Benchmark for SiC6P2H18Cl4 (P21/c)

Volume
- calculated, r2SCAN+rVV10: 10.84 Å³/atom
- calculated, rVV10: 10.87 Å³/atom
- calculated, PET-OMAD-S+D3(BJ) (machine-learned potential): 10.27 Å³/atom
- calculated, HSE06+D3: 11.08 Å³/atom
- calculated, r2SCAN+D3(BJ): 10.86 Å³/atom
- expt.: 11.17 Å³/atom (120 K, diffraction)